DFT results

Calculations on Mg2Pb2SSeTe2 (Pm) with DD-RSH-CAM+SOC yield a calculated smallest direct gap of 1.160 eV.

With GW (G0W0@HSE06), we obtain for AlGa2N5Sc2 (R3m) (at 12 GPa) a calculated smallest direct gap of 2.773 eV.

With DFT (LDA), we obtain for rhombohedral potassium niobium oxide (+1% (0001) biaxial strain) a calculated smallest direct gap of 3.288 eV.

With DD-r²SCANH, we obtain for MgS2Zn (I-42d) (at 2 GPa) a calculated smallest direct gap of 4.932 eV.

Calculations on AgS4TiY (Imma) with DFT-HSE06 yield a calculated smallest direct gap of 0.780 eV.

With DFT (LDA), we obtain for zircon-type LuVO4 (I41/amd) (+2.4% biaxial strain in the (001) plane) a calculated smallest direct gap of 2.960 eV. As measured, unstrained LuVO4 (I41/amd) has a band gap of 3.8 eV (single crystal).

Calculations on AlGaN4Sc2 (P2/m) (+1% uniaxial strain parallel to [100]) with evGW@r²SCAN yield a calculated smallest direct gap of 2.765 eV.

With DFT-HSE06, we obtain for KRhTe2 (P-3m1) a calculated smallest direct gap of 1.516 eV.

Calculations on SeTe3Zn4 (P-4m2) with TASK yield a calculated smallest direct gap of 2.448 eV.

Calculations on AsLiO5Zr (C2/c) with DFT-PBEsol yield a calculated smallest direct gap of 3.662 eV.

With DFT-HSE06, we obtain for Bi2NaO6Y (R3) a calculated smallest direct gap of 2.032 eV and a harmonic mean of the directional hole effective masses of 1.142 m₀.

With DFT-HSE06, we obtain for AgS2Sc (C2) a calculated smallest direct gap of 2.830 eV.

Calculations on barium zincate (BaZnO2) (Cmcm) (-1.5% (001) biaxial strain) with DFT-HSE06 yield a calculated smallest direct gap of 4.054 eV, a total energy per atom referenced to zero strain of 5.017 meV/atom and a mean in-plane stress (negative in compression) of -3.593 GPa.

Calculations on AgInS5Zn3 (P1) with r²SCAN0 yield a calculated smallest direct gap of 3.429 eV.

With DFT-HSE06, we obtain for Al4As5Ga (I-4m2) a calculated smallest direct gap of 2.151 eV.

Calculations on KInC2O6 (R-3) (+0.8% biaxial strain in the (0001) plane) with TM yield a calculated smallest direct gap of 4.247 eV.

Calculations on BeHg3S4 (P-43m) with DFT-HSE06 yield a calculated smallest direct gap of 1.499 eV.

With DFT-HSE06, we obtain for hexagonal zinc(II) selenide (-0.5% uniaxial strain parallel to [11-20]) a calculated smallest direct gap of 2.449 eV. Measurements on unstrained ZnSe (wurtzite, P63mc) find a band gap of 2.8 eV.

With DFT-HSE06, we obtain for CdMg2STe2 (C222) a calculated smallest direct gap of 1.434 eV and a harmonic mean of the directional hole effective masses of 0.446 m₀.

With TPSSh, we obtain for Sc2Ga3N5 (Imm2) (on the lattice of Sc2Al3N5) a calculated smallest direct gap of 3.298 eV.

Calculations on MgCd5Se6 (P3m1) with DD-r²SCANH yield a calculated smallest direct gap of 2.230 eV.

With ωB97X, we obtain for Al2AsGaP2 (P3m1) (+2% uniaxial strain parallel to [11-20]) a calculated smallest direct gap of 6.881 eV.

Calculations on BGa4InP6 (P3m1) with r²SCAN0 yield a calculated smallest direct gap of 1.804 eV.

With DFT-HSE06, we obtain for Cd2Se3Zn (P3m1) a calculated smallest direct gap of 1.609 eV. Measurements on Cd2Se3Zn (alloy, P63mc) find a band gap of 1.99 eV (295 K, photoluminescence).